Calculations on the point defect V$_{\mathrm{Se}}$ (q = 0) (site 3 of 4) in a sheet of BiSb$_{3}$Se$_{4}$Te$_{2}$ (20-atom cell) with DFT-PBE yield an ionization potential of 5.01 eV. Calculations on the (001) surface of TiAl$_{2}$ in I4$_{1}$/amd, #141 (6.0 Å film) with DFT-PBEsol yield a surface energy per unit area of 1.76 J m-2. Calculations on the point defect Pb$_{\mathrm{As}}$ (next to 3 Hf and 6 Ru) in Hf$_{3}$Ru$_{3}$As$_{2}$P in P3, #143 (1 in 6) with DFT-PBE yield a mean density of states in a window of roughly ±0.4 eV centred on E$_{F}$ of 0.472 states/eV per atom. Calculations on BiSbSeSTe in Cm, #8 with PBE+D3(BJ) yield a mean separation ⟨d⟩ between sulfur and its 3 closest neighbors of 2.708 Å. Calculations on a neutral N vacancy in BN in Cmc21 (under +1% of biaxial strain in the (11-20) plane, 32-atom cell, N-rich) with DFT (LDA) (remark: doubtful: it includes the strain energy of another functional's geometry) yield an E$_{form}$ of 8.63 eV. With optB88-vdW, we obtain for ordered Zr$_{0.2}$Ti$_{0.8}$N in Immm, #71 a mean density of states in a window of roughly ±0.2 eV centred on E$_{F}$ of 0.410 states/eV per atom. Calculations on WMo$_{2}$C$_{3}$ in P$\bar{6}$m2, #187 with LDA (VWN) yield a mean density of states in a window of roughly ±0.4 eV centred on E$_{F}$ of 0.217 states/eV per atom. Calculations on the (010) surface of VMoH in Cm, #8 (7.9 Å film) with AM05 yield a mean density of states in a window of roughly ±0.2 eV centred on E$_{F}$ of 0.616 states/eV per atom. Calculations on Hg substituting for Al (site 1 of 6) in Pt3NiAl6 in P3m1 (4.17% Hg) with DFT (r2SCAN) yield a mean density of states in a window of roughly ±0.4 eV centred on E$_{F}$ of 0.209 states/eV per atom. With DFT-PBE, we obtain for the (100) surface of KMnP in P4/nmm, #129 (7.6 Å film) (remark: not the ground state) a net magnetic moment μ of 0.79 μ_B/atom. Calculations on LaEuVPO$_{8}$ in I$\bar{4}$m2, #119 with hybrid DFT (HSE06) yield a net magnetic moment μ of 0.50 μ_B/atom. Calculations on the (010) surface of MnP-type PdSi (6.9 Å film) with DFT-PBEsol (remark: doubtful: it includes the strain energy of another functional's geometry) yield a surface energy per unit area of 1.53 J m-2. Calculations on the (010) surface of Hf$_{2}$VCN$_{2}$ in Imm2, #44 (4.4 Å film) with DFT-PBEsol (remark: not the ground state; doubtful) yield a surface energy per unit area of 1.68 J m-2. With PBE+D3(BJ), we obtain for the point defect Se$_{\mathrm{i}}$ (q = 0) in Sn$_{2}$GeSSe$_{5}$ in P1, #1 (36-atom cell, from the pure elements) an E$_{form}$ of 0.66 eV. With WC, we obtain for ordered Hf$_{0.75}$Zr$_{0.25}$N in Pm$\bar{3}$m, #221 a mean density of states in a window of roughly ±0.4 eV centred on E$_{F}$ of 0.299 states/eV per atom. Calculations on the point defect V$_{\mathrm{Si}}$ (q = 0) in low cristobalite (SiO$_{2}$) (24-atom cell, Si-rich) with DFT-PBE yield an E$_{form}$ of 15.70 eV. Calculations on ordered Na$_{2}$Mo$_{0.5}$W$_{0.5}$O$_{4}$ in F$\bar{4}$3m, #216 with optB88-vdW yield a harmonic mean of the directional hole effective masses of 4.243 m0. Experiment gives TiO2 (P42/mnm) an ionisation energy of 7.36 eV (single crystal, (001) face, photoelectron spectroscopy). Calculations on the (001) surface of bronze-phase TiO$_{2}$ (18.8 Å film) with DFT-PBEsol yield an ionization potential of 6.96 eV. Calculations on the (100) surface of body-centered tetragonal ZnO (11.0 Å film) with DFT-PBEsol yield an avg. NN distance r$_{NN}$ of 1.905 Å, a height difference between the highest and lowest nuclei in the film of 8.904 Å and a min. internuclear distance of 1.848 Å. Calculations on ordered Hf$_{1.5}$Zr$_{0.5}$CN in I4/mmm, #139 with DFT-PBEsol yield a mean density of states in a window of roughly ±0.4 eV centred on E$_{F}$ of 0.229 states/eV per atom. With DFT (r2SCAN), we obtain for the (10$\bar{1}$0) surface of Cd$_{3}$MgZn$_{2}$O$_{6}$ in P31m, #157 (10.1 Å film) a computed band gap E$_{g}$ of 1.31 eV. With DFT (LDA), we obtain for the point defect V$_{\mathrm{Sn}}$ (q = 0) (next to 3 S and 3 Se) in ordered SnS$_{1.25}$Se$_{0.75}$ in R3m, #160 (24-atom cell) a mean outward relaxation of the nearest neighbours around the defect of -0.012 Å and a largest displacement magnitude among host-lattice atoms of 0.173 Å. Calculations on the point defect Cl$_{\mathrm{S}}$ (site 1 of 6) in ordered Hg$_{0.5}$Zn$_{0.5}$S in P3m1, #156 (1 in 18) with PET-OMat-S (machine-learned potential) yield a substitutional energy of -0.67 eV. When the (110) surface of ZnTe (F-43m) is measured, the surface energy is 0.56 J/m² ((110) face, fracture energy, fracture experiments). With DFT-PBEsol, we obtain for the (110) surface of zinc-blende ZnTe (17.5 Å film) (remark: doubtful: it includes the strain energy of another functional's geometry) a surface energy per unit area of 0.41 J m-2. With SevenNet-l3i5 (machine-learned potential), we obtain for the (11$\bar{2}$0) surface of GaAl$_{2}$PAs$_{2}$ in P3m1, #156 (7.9 Å film) a surface energy per unit area of 0.69 J m-2. With DFT (r2SCAN), we obtain for In$_{2}$GaP$_{3}$ in Imm2, #44 a computed band gap E$_{g}$ of 1.28 eV. With DFT (r2SCAN), we obtain for the (100) surface of PtCu$_{3}$ in P2/m, #10 (4.2 Å film) a work function Φ of 5.25 eV. In experiments on Pd (fcc, Fm-3m), the mean surface energy is 2.1 J/m². Calculations on the (0001) surface of dhcp Pd in P63/mmc (4.5 Å film) with DFT-PBE yield a surface energy per unit area of 1.34 J m-2. With revPBE+D3(BJ), we obtain for a nanosheet of BiSb$_{3}$Se$_{2}$Te$_{4}$ in Cm, #8 (1 layer) an electron affinity of 4.20 eV. Calculations on the point defect V$_{\mathrm{Sb}}$ (q = 0) in Li$_{6}$SbBi in R$\bar{3}$m, #166 (under -0.5% of biaxial strain in the (0001) plane ({111} on the underlying cubic axes), 32-atom cell) with B3LYP yield a computed energy gap between occupied and unoccupied states of 0.374 eV, a total magnetic moment per cell of 1 μB and a maximum local spin moment of 0.019 μB. Calculations on W4S7Se in Pm with PBE+D3(BJ) yield a unit cell dimension a of 5.487 Å, a unit cell dimension b of 3.169 Å, a c-axis lattice parameter of 12.24 Å and an angle between the a and c axes of the conventional cell of 90.02 deg. Calculations on the (11$\bar{2}$0) surface of ScCdInO$_{4}$ in R3m, #160 (3.5 Å film) with DFT-PBE yield an electron affinity of 4.16 eV.